Formula; Space group; Case; expt.; Theory; Remark; Result
MgTi2Ir3; P4/mmm; -; -; HSE; -; "density of states within about 0.2 eV of the Fermi level 0.366 states/eV per atom; shear modulus (Hill average) 102.7 GPa; Young's modulus (Hill average) 259.0 GPa; elastic constant C11 387.6 GPa; elastic constant C12 63.69 GPa; elastic constant C13 122.3 GPa"
CsCl-type ScZn; -; -; -; GGA-PBEsol; -; "elastic constant C44 72.86 GPa; Poisson's ratio (Hill average) 0.260; longitudinal speed of sound in a polycrystal 5.379 km/s; transverse speed of sound in a polycrystal 3.065 km/s; elastic Debye temperature 386.7 K"
SiC; P42/mnm; +1.6% biaxial strain in the (001) plane; -; GGA-PBEsol; -; "energy relative to the unstrained cell 7.552 meV/atom; mean in-plane stress, positive in tension 7.145 GPa"
CaNbNO2; P4mm; -; -; GGA-PBEsol; doubtful; mean electron mass 0.60 electron masses
CaNi2AgZn2; P-3m1; -; -; HSE03; -; "elastic constant C33 66.56 GPa; elastic constant C44 26.99 GPa; Poisson's ratio (Hill average) 0.321; longitudinal speed of sound in a polycrystal 4.021 km/s; transverse speed of sound in a polycrystal 2.065 km/s; elastic Debye temperature 267.6 K"
Si4C3Ge; P-43m; +1% biaxial strain in the (001) plane, other dimensions held; -; BEEF-vdW; -; "density of states within about 0.2 eV of the Fermi level 0.134 states/eV per atom; energy relative to the unstrained cell 2.708 meV/atom; mean in-plane stress, positive in tension 3.426 GPa"
Pd4Se3S5; P3m1; -; -; HSE06+D3(BJ); -; "density of states within about 0.4 eV of the Fermi level 0.245 states/eV per atom; shear modulus (Hill average) 46.57 GPa; Young's modulus (Hill average) 117.5 GPa; highest zone-centre vibration of the computed cell 347.2 cm⁻¹; energy of mixing from PdSe2 and PdS2 in the P-3m1 structure 3.617 meV/atom; Poisson's ratio (Hill average) 0.261"
ordered Mg0.6Zn0.4O; R-3m; +0.8% biaxial strain parallel to (0001); -; r²SCAN; -; volume 9.6 Å³ per atom
Cs2LiAgThO4; Cm; lattice fixed to that of Rb2LiAgThO4; -; HSE; -; "mean distance to the nearest neighbour 2.245 Å; mean distance from the Cs site to its first shell of neighbours 2.876 Å"
ordered BaMgSe0.5S1.5; Pmm2; [001] axis strained uniaxially by +2%; -; r²SCAN; -; volume 26.6 Å³ per atom
Cs2SeI4; I4/mmm; -2.4% biaxial strain parallel to (001); -; HSE; -; volume 52.5 Å³ per atom
MgZn2O3; I4/mmm; +1.6% equibiaxial strain in (001), other strain components zero; MgZn2O3 (alloy, P63mc): band gap = 3.99 eV (film, optical transmission); B1WC; -; calculated smallest direct gap 3.881 eV
GaPS2Se2; C2; lattice fixed to that of InPS2Se2; -; GGA-PBEsol; without LO-TO splitting; top optical phonon 515 cm⁻¹
ordered Cs0.5Rb0.5CdP; P4mm; -; -; r²SCAN; -; mean electron mass 0.26 electron masses
sodium azide (NaN3); C2/m; -; -; TPSS; doubtful: it includes the strain energy of another functional's geometry; energy relative to the R-3m structure 5.31 meV/atom
Mg3Hf4Zr2; P-1; at 4 GPa; -; rev-vdW-DF2; -; density of states within about 0.2 eV of the Fermi level 0.571 states/eV per atom
V2IrC; R3m; -; -; PET-OMat-S (machine-learned potential); -; volume 11.6 Å³ per atom
CoPtSe4; P2/m; [010] axis strained uniaxially by +1.5%; -; r2SCAN+rVV10; -; "density of states within about 0.2 eV of the Fermi level 0.284 states/eV per atom; energy relative to the unstrained cell 1.874 meV/atom; uniaxial stress, positive in tension 2.116 GPa"
CoPd3; P4/mmm; -1% biaxial strain in the (001) plane; unstrained CoPd3 (phase not stated): ordered moment = 2 μB (for Co, neutron diffraction); SOGGA; -; "density of states within about 0.2 eV of the Fermi level 0.996 states/eV per atom; spin polarisation near the Fermi level -49.51 %; largest spin moment on one atom 2.000 μB; energy relative to the unstrained cell 1.806 meV/atom; mean in-plane stress, positive in tension -2.347 GPa"
Y3ScC2S2; P3m1; -; -; DFT-LDA; -; density of states within about 0.2 eV of the Fermi level 0.056 states/eV per atom
Rh2In3; P-3m1; -; -; GGA-PBEsol; -; calculated band gap 0.00 eV
MgZn2F6; P-31m; -; -; rMS-RPBEl; -; energy of formation -2.48 eV per atom
anti-La2O3-type Mg3Sb2; -; [0001] axis strained uniaxially by +0.5%; unstrained Mg3Sb2 (P-3m1): a = 4.55, c = 7.22 Å (powder X-ray diffraction), density = 4.09 g/cm³; r²SCAN; -; "lattice constant a 4.563 Å; lattice constant c 7.281 Å; density 4.002 g/cm³; mean distance to the nearest neighbour 2.880 Å; shortest distance from Sb to its first shell of neighbours 2.821 Å; longest distance from Sb to its first shell of neighbours 3.116 Å"
YPb; Cmcm; -; -; SevenNet-l3i5 (machine-learned potential); -; volume 29.8 Å³ per atom
Ru2PtNi; Cmmm; -; -; HSE03; -; calculated band gap 0.00 eV
Pd4Ga; Cmmm; -; -; HSE; -; elastic Debye temperature 273.4 K
Cu2Ga2Al; P-3m1; -; -; rSCAN; doubtful: it includes the strain energy of another functional's geometry; energy of formation -0.08 eV per atom
ordered Rb1.25K0.75S; Pm; -; -; r2SCANh; -; calculated smallest direct gap 3.217 eV
In3Ga2P2As3; R3m; -; -; GGA-PBEsol; without LO-TO splitting; top optical phonon 348 cm⁻¹
Sc2PtCuAl4; Amm2; -; -; GGA-PBEsol; -; bulk modulus 115 GPa
In4Al2As3Sb3; P3m1; -; -; DFT-LDA; doubtful: it includes the strain energy of another functional's geometry; energy of formation -0.17 eV per atom
In5N2P2Sb; R3m; -; -; PET-OMat-S (machine-learned potential); -; energy of formation 0.11 eV per atom